alpha-platinum dioxide (space group P3̄m1, No. 164), freestanding sheet, 2 layers / PBE0@PBE / calculated E_gap 3.77 eV [measured: PtO2 (P-3m1): band gap 1.8 eV (nanostructure, quoted from Jin et al.)]
ordered WS₁.₅Se₀.₅ (space group Pm, No. 6) / PET-OMat-S+D3(BJ) (machine-learned potential) / mean atomic volume 18.3 A^3/atom
TiNbRu₂ (space group Fm3̄m, No. 225), (110)-oriented surface, 8.7 Å film / r²SCAN / nearest-neighbor distance averaged over all atoms 2.609 angstrom / z_max − z_min of the slab's atomic positions 6.772 angstrom / minimum interatomic distance 2.504 angstrom
RuRh (space group P6̄m2, No. 187), (112̄0)-oriented surface, 5.4 Å film / RPBE / electronic density of states near the Fermi level (within about 0.2 eV) 1.827 states/eV per atom
SnSiO4 (space group Cmmm), N substituting for O (4-fold site), 1 in 16 / SevenNet-l3i5+D3(BJ) (machine-learned potential) / ΔE_sub 4.59 eV
KAgLi₂Ta₂Nb₂O₁₂ (space group R3, No. 146) / HSE06@PBE / calculated E_gap 4.40 eV
ordered InSe₀.₅S₀.₅ (space group R3m, No. 160), Te at the Se position (Te_Se), 1 in 7 / PBE+D3(BJ) / ΔE_sub 0.56 eV
ordered Ge₀.₂₅Si₀.₇₅ (space group P6̄m2, No. 187), B at the Si position (B_Si) (site 1 of 3), 1 in 24 / LDA (remark: doubtful: it includes the strain energy of another functional's geometry) / ΔE_sub 0.77 eV
NbMo₅ (space group P2/m, No. 10) / PET-MAD-S 1.6 (machine-learned potential) / E_f -0.03 eV atom⁻¹
AlN (aluminum nitride), freestanding sheet / GGA-PBEsol / nearest-neighbor distance averaged over all atoms 1.798 angstrom / thickness excluding van der Waals radii 0.000 angstrom / average distance from Al to its 3 nearest neighbors 1.798 angstrom
YAlSi (space group Cmcm), (110) surface, 3.7 Å film / LDA / electronic density of states near the Fermi level (within about 0.2 eV) 0.837 states/eV per atom
rock-salt YbS (space group Fm-3m) / GGA-PBE (remark: doubtful) / cell parameter a 5.582 angstrom / density ρ 7.833 g cm⁻³ / nearest-neighbor distance averaged over all atoms 2.791 angstrom / average distance from S to its 6 nearest neighbors 2.791 angstrom [measured: a = 5.694 Å, density 7.38 g/cm³]
wurtzite aluminum phosphide (space group P6₃mc, No. 186), (112̄0)-oriented surface, 3.9 Å film / PBE0@PBE / ionization potential 6.85 eV
FeGe2 (space group I4/mcm), (101) surface, 5.6 Å film / GGA-PBEsol (remark: not the ground state) / electronic density of states near the Fermi level (within about 0.2 eV) 0.711 states/eV per atom / spin polarization ratio near the Fermi energy -33.16 % / max. atomic spin moment ms 1.498 Bohr magnetons
MnBi₂Se₂Te₂ (space group R3m, No. 160) / PBE+D3(BJ) / calculated E_gap 0.53 eV
ordered In₀.₅Ga₀.₅Se (space group R3m, No. 160), freestanding sheet, 3 layers / PBE+D3(BJ) (remark: doubtful) / ionization potential 5.12 eV
SnSi₇Ge₃C₅ (space group Cm, No. 8) / MACE-MPA-0 (machine-learned potential) / θD^el 429.5 K
ordered GaP₀.₅Sb₀.₅ (space group R3̄m, No. 166) / RPBE+D3 / electronic density of states near the Fermi level (within about 0.2 eV) 0.440 states/eV per atom / average vF 9.095 10⁵ m/s
zincblende cadmium sulfide, (110)-oriented surface, 12.6 Å film / LDA / calculated direct band gap 1.620 eV [measured: bulk CdS (cubic, F-43m): band gap 2.48 eV]
YPtGa₃ (space group I4̄m2, No. 119), Al at the Ga position (Al_Ga) (5-fold site), 1 in 15 / LDA / electronic density of states near the Fermi level (within about 0.4 eV) 0.386 states/eV per atom
ordered Ga₀.₈Al₀.₂As (space group R3m, No. 160), Zn at the Ga position (Zn_Ga) (site 1 of 4), 1 in 12 / GGA-PBE / cell parameter a 4.067 angstrom / length of lattice vector c 49.91 angstrom / mean dopant-site bond length (CN = 4) 2.470 angstrom / volume change per atom -0.271 %
Nb4Co4Sn3Pb (space group P-43m), Bi substituting for Sn, 1 in 6 / GGA-PBE (remark: doubtful: it includes the strain energy of another functional's geometry) / ΔE_sub 1.20 eV
Al₃InP₂As₂ (space group Pm, No. 6) / LDA / calculated E_gap 1.48 eV
NaY2ScS4 (space group C2/m) / PET-OMat-S (machine-learned potential) (remark: without LO-TO splitting) / highest Γ-point phonon frequency 284 1/cm